DFT results

[r2SCAN] rhombohedral Rb3Cl2 in No. 166: plasma energy (minimum over polarisation directions) = 0.03 eV, planar-surface α_s = 67 %, plasmonic FOM (−Re ε/Im ε) at 633 nm = 0.00, power reflection coefficient at 633 nm = 16 %, ΔR between polarizations at 633 nm = 46 points, intermediate-to-maximum principal plasma frequency ratio = 1
[r²SCAN+rVV10] tetragonal AcTeSe in No. 100: plasma energy (minimum over polarisation directions) = 0.79 eV, planar-surface α_s = 52 %, plasmonic FOM (−Re ε/Im ε) at 1064 nm = 1.17, power reflection coefficient at 1064 nm = 62 %, T_vis (daylight, 10 nm thick film) = 84 %, ΔR between polarizations at 1064 nm = 59 points
[r2SCAN] hexagonal TaS2 (tantalum disulfide) in No. 194: ρ = 6.61 g/cm^3, cohesive energy = 5.82 eV per atom, electronic DOS g(E_F) = 0.548 per eV per atom [lab value: density 6.86 g/cm³ (hexagonal); TaS2 (phase not stated): cohesive energy 5.87 eV per atom]
[r²SCAN+rVV10] monoclinic Rb3(NO2)I2 in No. 5: magnetic moment per atom = 0.0 μB/atom
[PBEsol] tetragonal Rb4Sr2Sb2O in No. 139 (remark: without LO-TO splitting): highest optical phonon frequency at Γ = 346 cm-1
[r2SCAN] tetragonal LaRuIrBe2 in No. 119: E_f = -0.5 eV per atom
[r²SCAN+rVV10] hexagonal Zr5Sn3 in No. 193: magnetic moment per atom = 0.0 μB/atom
[HSE06] monoclinic Y2(C2O4)3 in No. 12: calculated direct band gap = 4.40 eV, ρ = 2.00 g/cm^3
[r²SCAN+D4] orthorhombic BiSeI (bismuth selenoiodide) in No. 62: ρ = 6.83 g/cm^3, formation energy ΔE_cp relative to the most competing phases = -14 meV per atom [lab value: density 7.16 g/cm³ (298 K, X-ray)]
[r²SCAN+rVV10] NaInBr2 in R-3m: ρ = 4.09 g/cm^3, formation energy ΔE_cp relative to the most competing phases = 51 meV per atom, cohesive energy = 2.91 eV per atom
[r²SCAN+rVV10] orthorhombic Ni4Bi13I6 in No. 71: E_f = -0.2 eV per atom
[r²SCAN+rVV10] monoclinic Li2Si5O11 in No. 5: static ε_r = 4
[r²SCAN+D4] monoclinic Bi2CdS4 in No. 12: electron density-of-states effective mass = 0.57 mₑ, smallest vertical gap to the next band up among states near the conduction band edge = 0.12 eV, smallest principal value of the conduction-band effective mass tensor = 0.19 mₑ, heaviest principal electron mass = 0.92 mₑ, splitting between the lowest and next conduction bands at the conduction band minimum = 0.33 eV, m*_DOS,h = 2.68 mₑ
[PBE] triclinic TaMoRu4B4 in No. 1: lowest Drude plasma frequency in any crystal direction = 1.72 eV, highest Drude plasma frequency along any direction = 2.31 eV, rms Fermi velocity = 1.56 10⁵ m/s, resistivity × mean free path (ρλ) = 19.0 10⁻¹⁶ Ω m², ρλ along the best axis = 15.8 10⁻¹⁶ Ω m², resistivity–mean free path product along the least favorable axis = 25.3 10⁻¹⁶ Ω m²
[r²SCAN+D4] Y2AsO3F3 in P-1: lowest zone-centre optical mode frequency = 52 cm-1, maximum phonon frequency ω_max at Γ (with NAC) = 788 cm-1, smallest eigenvalue of the total (electronic + ionic) static dielectric tensor = 6.15
[r2SCAN] KNb4O6 in P4/mmm: mean atomic volume = 13 A^3/atom [lab value: volume 12.86 Å³/atom (diffraction)]
[r²SCAN+U] monoclinic CaCo2O4 in No. 11: magnetic moment per atom = 0.0 μB/atom
[GW (G0W0@r²SCAN)] Mg4GeS5 in I4, start: r²SCAN: calculated band gap E_g = 2.5 eV
[r²SCAN+rVV10] cubic LiTiCoSi in No. 216: ω_max(Γ) without LO-TO splitting = 533 cm-1, frequency of the most intense IR-active mode = 267 cm-1, strength of the most intense infrared absorption line normalised to the summed strength of all lines = 97 %, integrated intensity of the strongest infrared band = 2903 km/mol per formula unit, volume-normalised total infrared band strength = 64.81 km/mol per Å³
[phonons alone in PBEsol, at 300 K] tetragonal NbSiSb in No. 129: 300 K mean free path of conduction electrons = 24.5 nm
[G0W0@r²SCAN] Zn2GeSiAs4 in P2221, start: r²SCAN: lowest direct E_g^QP (G0W0 from r2SCAN) = 1.57 eV, difference between the direct and fundamental band gaps (G0W0 from r2SCAN) = 0.00 eV
[r2SCAN] trigonal CaPO3F (calcium monofluorophosphate) in No. 164: magnetic moment per atom = 0.0 μB/atom
[r²SCAN+rVV10, averaged at 300 K] orthorhombic HgCdAsBr in No. 51: direction-averaged hole mass = 0.51 mₑ
[r2SCAN] orthorhombic ZrMoSi in No. 62: rms Fermi velocity = 3.61 10⁵ m/s